Computed values

* orthorhombic ordered K₀.₅Rb₁.₅NiO₂ (space group Amm2), +2.4% biaxial strain in the (001) plane: DFT-r2SCAN (remark: doubtful: it includes the strain energy of another functional's geometry) strain energy per atom 10.11 meV/atom
* tetragonal RbMnTe₂ (space group I4̄m2): DFT (LDA) density of states within about 0.2 eV of the Fermi energy 0.430 states/eV per atom, avg. Fermi velocity v_F 3.810 10⁵ m/s, spin polarisation near the Fermi level 95.14 %, largest atomic spin magnetic moment 3.927 μ_B
* orthorhombic La₂WO₆ (space group P2₁2₁2₁), +1% uniaxial strain along [010]: DFT-PBEsol V/N 15 Å^3/atom; vs expt.: unstrained La2WO6 (Pmn21): volume 15.04 Å³/atom (298 K, diffraction)
* rhombohedral Cu₂Cl₃ (space group R3̄c): PBE+D3(BJ) (remark: doubtful: it includes the strain energy of another functional's geometry) enthalpy of formation -0.5 eV per atom